First-principles data

[r2SCAN] Cd2Pb3S4Se (R3m): hole eff. mass (directional harmonic avg.) = 0.324 mₑ
[r2SCAN] Sc5Co4Ge (P4/mmm): total magnetic moment per atom = 0.16 μB per atom
[r²SCAN+rVV10] AlNi12P3 (P4/mmm), +1.6% biaxial strain in the (100) plane, other dimensions held: calculated band gap E_g = 0.00 eV
[LDA] CaPb2Te3 (P-3m1): hole eff. mass (directional harmonic avg.) = 0.198 mₑ
[PBEsol] Cu2Mn2N (P4/mmm) (remark: without LO-TO splitting): maximum zone-center phonon frequency (no LO-TO splitting) = 634 cm-1
[HSE06] CuInPd2 (P4/mmm), +2% biaxial strain in the (110) plane, other dimensions held: mean density of states in a window of roughly ±0.2 eV centred on E_F = 0.168 states/eV per atom
[PBEsol] Co3Al2 (P4/mmm), +0.5% biaxial strain in the (001) plane: mean density of states in a window of roughly ±0.2 eV centred on E_F = 0.710 states/eV per atom, spin polarisation near the Fermi level = -30.73 %, largest local spin magnetic moment μ_spin = 1.778 Bohr magnetons, magnetocrystalline anisotropy energy (MAE, easy axis positive) = -0.014 meV/atom, MAE per unit volume (positive for easy-axis anisotropy) = -0.203 MJ/m³, atomic orbital magnetic moment (most magnetic element) = 0.026 Bohr magnetons
[r2SCAN] La2Ir3NiP4 (P-4m2), +1.2% shear strain between [110] and [001] (remark: doubtful: the cell's symmetry or starting geometry may have kept it from a lower structure): mean density of states in a window of roughly ±0.2 eV centred on E_F = 0.557 states/eV per atom, energy relative to the unstrained structure = 0.665 meV/atom
[HSE06] Ba2CoO6Ru (C2/m), on the lattice of Sr2RuCoO6: largest local spin magnetic moment μ_spin = 1.909 Bohr magnetons
[GW (G0W0 from r²SCAN)] BGaN2 (P3m1): calculated band gap E_g = 4.98 eV
[PBEsol] AgFe4MnSe8 (F-43m) (remark: not the ground state): mean density of states in a window of roughly ±0.4 eV centred on E_F = 1.022 states/eV per atom, spin polarisation near the Fermi level = -38.34 %, largest local spin magnetic moment μ_spin = 3.286 Bohr magnetons
[GFN1-xTB (tight binding)] C2N5Ti7 (C2/m), at 8 GPa: volume per atom = 9.1 Å^3/atom
[GFN1-xTB (tight binding)] zirconium trisulfide (Cmcm), +1.5% uniaxial strain along [001] (remark: doubtful: it relaxed to a cell whose proportions differ from the given one's by over 8%): hole eff. mass (directional harmonic avg.) = 2.005 mₑ, energy relative to the unstrained structure = 1.194 meV/atom, applied uniaxial stress (σ > 0 for tension) = 1.325 GPa [lab value: unstrained ZrS3 (P21/m): hole mass 0.87 m_e (along b, nano-ARPES)]
[MS-PBEl] CsO5RbSb2 (P1): calculated minimum direct energy gap = 3.733 eV
[vdW-DF] Ag2CuIn3 (P3m1) (remark: doubtful: it includes the strain energy of another functional's geometry): heat of formation = 0.21 eV atom⁻¹
[r2SCAN] PPbZr2 (P63/mmc): volume per atom = 21.8 Å^3/atom
[r2SCAN] sodium hexafluorozirconate (P-31m) (remark: doubtful): hole eff. mass (directional harmonic avg.) = 8.635 mₑ
[r²SCAN+D3(BJ)-ATM] CBr4 (C2/c), at 8 GPa: calculated band gap E_g = 2.44 eV
[r2SCAN] Hf4MgN2O (P-6m2): volumetric mass density = 11.31 g/cm3, mean nearest-neighbour distance = 2.344 Å, cell parameter a = 3.194 Å, length of lattice vector c = 13.00 Å, average O-site bond length (6 nearest neighbors) = 2.375 Å
[HSE06] Cs2IN3 (P4/mbm) (remark: doubtful): conduction-band effective mass = 0.69 mₑ
[PBEsol] Ni4S4Sn (I-42m): volume per atom = 16.0 Å^3/atom
[mBEEF] CLu5Se4 (I4/m): heat of formation = -1.47 eV atom⁻¹
[MACE-MPA-0 (machine-learned potential)] Ba2IKO6 (R-3): volume per atom = 16.9 Å^3/atom
[PBEsol] AuCaFeSi2 (I-4m2) (remark: not the ground state): heat of formation = -0.46 eV atom⁻¹